Benchmark for C10H8F2O2 (P-1)

Volume: calculated: r2SCAN+rVV10 8.7 Å³/atom | measured: 9.37 Å³/atom (218 K, diffraction)